Simulation summary

DFT (PBE) run on vanadium tantalum chromium carbide (V2TaCrC4) (C2/m) (remark: doubtful: it includes the strain energy of another functional's geometry) finished: ΔH_f = -0.36 eV atom⁻¹
DFT (PBEsol) run on Y2Mn2O3S3 (P-4m2) finished: ΔH_f = -1.76 eV atom⁻¹
HSE06 hybrid DFT run on tetragonal TiPbO3 (P4mm) finished: theoretical VBM–CBM gap = 2.86 eV
r2SCAN+D3(BJ) run on GeF4 (I4/mmm), external pressure of 2 GPa (remark: doubtful) finished: lattice parameter c = 7.582 Å
DFT (PBEsol) run on In4PO4I (C2/m) finished: atomic volume = 18.8 Å^3/atom
HSE06@PBE run on Ge3N4 (P31c), +1% biaxial strain in the (0001) plane finished: theoretical VBM–CBM gap = 3.47 eV
optB88-vdW run on HfSn2S5Se, sheet finished: theoretical smallest valence-to-conduction band gap at the same k-point = 1.317 eV
r2SCAN meta-GGA run on zirconium titanium oxide (ZrTi3O8) (Cm) finished: theoretical VBM–CBM gap = 3.24 eV
DFT-LDA run on 3R-MoSe2, +2% (0001) biaxial strain finished: atomic volume = 19.8 Å^3/atom
DFT (PBEsol) run on Al-Ga-Bi compound Al3GaBi4 (P-43m), -1% (001) biaxial strain finished: density = 6.471 g/cc, average nearest-neighbour interatomic distance = 2.738 Å, shortest Al–neighbor distance in the first coordination shell = 2.740 Å, distance from Al to its farthest first-shell neighbor = 2.741 Å, out-of-plane strain ε_⊥ for the (001) orientation = 1.117 %
EAM (force field) run on dhcp Ag, relaxed from P63/mmc finished: energy with respect to the hexagonal close-packed structure = -0.20 meV atom⁻¹
DFT (PBEsol) run on cinnabar-type HgSe, +4.5% (10-10) biaxial strain finished: strain energy = 13.30 meV atom⁻¹, mean biaxial stress (tension positive) = 1.621 GPa
DFT (PBE) run on GeSe, sheet, +1.5% biaxial strain in its plane (remark: without LO-TO splitting) finished: highest optical phonon frequency at Γ = 233 1/cm
DFT (PBEsol) run on MgCdCu2O4 (Pm) finished: ΔH_f = -1.10 eV atom⁻¹
DFT (PBE) run on SnZrSSe3, sheet finished: electron work function = 5.92 eV
rVV10 run on niobium oxide (NbO2) (Pa-3) finished: DOS near E_F (about ±0.4 eV) = 0.944 states/eV per atom
DFT (PBE) run on rock-salt ScP (remark: without LO-TO splitting) finished: highest optical phonon frequency at Γ = 303 1/cm
DFT (PBEsol) run on TaLi2SbO6 (R3) finished: lowest ω_opt(Γ) (< 0 if imaginary) = 169.4 1/cm, direction-averaged optical dielectric constant = 4.634, static refractive index n(0) averaged over directions = 2.153, extraordinary minus ordinary refractive index = 0.051
PET-OMat-S (machine-learned potential) run on Ta-Ru-Ir-Co compound TaRuIrCo (Pmmm) (remark: without LO-TO splitting) finished: highest optical phonon frequency at Γ = 205 1/cm
revPBE run on Mn-Fe-Co-Al compound MnFeCoAl (F-43m) finished: DOS near E_F (about ±0.2 eV) = 0.993 states/eV per atom, avg. Fermi velocity v_F = 0.963 10⁵ m/s, spin polarisation of the electronic states near the Fermi level = 96.79 %, maximum local spin moment = 2.345 μB
MACE-MPA-0 (machine-learned potential) run on Li6FePb2 (P-62m) finished: atomic volume = 19.5 Å^3/atom
DFT (PBEsol) run on SbNbO4 (Pna21), +1% biaxial strain in the (001) plane finished: atomic volume = 13.7 Å^3/atom [experiment: unstrained SbNbO4 (Pna21): volume = 13.47 Å³/atom (diffraction)]
DFT (PBEsol) run on tantalum niobium nitride (TaNb4N5) (P-6m2), +2.4% (11-20) biaxial strain finished: atomic volume = 11.0 Å^3/atom
r2SCAN meta-GGA run on anatase HfO2 (I41/amd), +0.5% biaxial strain in the (001) plane finished: electron effective mass m* = 0.61 m_0
DFT (PBE) run on barium strontium hafnium oxide (BaSrHf2O6) (Amm2) (remark: doubtful) finished: electron effective mass m* = 0.49 m_0
MEAM (force field) run on 2H-SiC (P63mc) finished: atomic volume = 10.3 Å^3/atom [experiment: volume = 10.34 Å³/atom (diffraction)]
GFN1-xTB (tight binding) run on BN (Fmm2) finished: energy per atom referenced to the P63/mmc structure = 0.46 meV atom⁻¹
DFT-LDA run on MnTe (P63/mmc), -1.2% biaxial strain in the (0001) plane finished: DOS near E_F (about ±0.2 eV) = 1.222 states/eV per atom, avg. Fermi velocity v_F = 2.329 10⁵ m/s, spin polarisation of the electronic states near the Fermi level = -29.95 %, maximum local spin moment = 1.498 μB, strain energy = 3.405 meV atom⁻¹, mean biaxial stress (tension positive) = -2.339 GPa [experiment: unstrained MnTe (hexagonal NiAs type, P63/mmc): ordered moment = 4.8 μB (for Mn, neutron diffraction)]
rVV10 run on PtSn2S3Se3 (Cm), +1.6% (001) biaxial strain finished: atomic volume = 23.8 Å^3/atom
DFT (PBE) run on GeZrSi2O8 (I-4) finished: ΔH_f = -2.41 eV atom⁻¹
DFT (PBEsol) run on scandium indium nitride (Sc5In2N7) (C2/m), +0.8% (010) biaxial strain finished: theoretical VBM–CBM gap = 0.84 eV
PET-OMAD-S (machine-learned potential) run on cubic In2O3, -2% (001) biaxial strain finished: strain energy = 7.777 meV atom⁻¹, mean biaxial stress (tension positive) = -4.874 GPa